First-principles data

Calculations on AsIn$_5$Sb$_2$SnTe (space group P1, No. 1) with DFT (PBEsol) yield an energy of mixing from In5SnSb3Te and In5SnAs3Te in the P1 structure of 2.277 meV/atom.
With rVV10, we obtain for CuSiO$_3$ (copper metasilicate) (space group Pmma, No. 51) (remark: not the ground state) a lattice constant a of 8.701 Å, a lattice constant b of 2.875 Å and a lattice constant c of 4.713 Å. Measurements on CuSiO3 (Pmma) find a = 8.774, b = 2.833, c = 4.636 Å (orthorhombic, CuGeO3 type, powder, standard setting, X-ray diffraction, on the paper's own axes).
Calculations on Cs substituting for Rb (12-fold site) in Rb3ErP2O8 (space group P-3m1) (16.7% Cs) with TPSSh yield a calculated gap between filled and empty levels of 2.565 eV, a net spin moment of the cell of 6 μB and a largest spin moment on one atom of 2.851 μB.
With DFT (PBEsol), we obtain for the (010) facet of Zr-Ir-Zn compound Zr$_2$IrZn (space group P2$_1$/m, No. 11) (8.6 Å film) a density of states within about 0.2 eV of the Fermi level of 0.716 states/eV per atom.
Calculations on the (0001) facet of Mg-Pd-Au compound Mg$_4$PdAu$_2$ (space group R$\bar{3}$m, No. 166) (14.6 Å film) with DFT (LDA) yield a density of states within about 0.2 eV of the Fermi level of 0.371 states/eV per atom.
With DFT (r2SCAN), we obtain for Al$_{Si}$ in CuInO$_4$Si (space group Imma, No. 74) (1 in 6) a substitution energy of -0.21 eV.
Calculations on Ti$_{V}$ (next to 3 Ge and 7 Si) in Ge$_3$Mo$_2$Si$_5$V$_2$ (space group Amm2, No. 38) (1 in 6) with MS-PBEl (remark: doubtful: it includes the strain energy of another functional's geometry) yield a substitution energy of -0.08 eV.
With DFT (r2SCAN), we obtain for Be substituting for Pd in Pd2In3 (space group P-3m1) (1 in 18) (remark: doubtful) a substitution energy of 2.03 eV.
Calculations on the (110) facet of Co-Fe compound CoFe (space group Pm$\bar{3}$m, No. 221) (5.9 Å film) with DFT (PBEsol) yield a work function of 4.99 eV.
Calculations on neutral V$_{Zn}$ (site 1 of 3) in barium zinc germanide Ba$_4$Zn$_3$Ge (space group Pmm2, No. 25) (32-atom cell, from the pure elements) with MACE-MPA-0 (machine-learned potential) (remark: doubtful: it relaxed to a cell whose proportions differ from the given one's by over 8%) yield a formation energy of 0.61 eV.
With hybrid DFT (HSE06), we obtain for a neutral La vacancy (next to 1 Ir and 2 Pt) in La8RuIrPt2 (space group P2/m) (24-atom cell) a density of states within about 0.4 eV of the Fermi level of 0.730 states/eV per atom.
With hybrid DFT (HSE06), we obtain for Nb$_{As}$ in Ag$_3$AsS$_4$ (silver thioarsenate) (space group Pmn2$_1$, No. 31) (1 in 4) a lattice constant a of 7.935 Å, a lattice constant b of 6.998 Å, a lattice constant c of 6.701 Å, a mean distance from the doped site to its 4 nearest neighbours of 2.282 Å and a change in volume per atom of 0.829 %.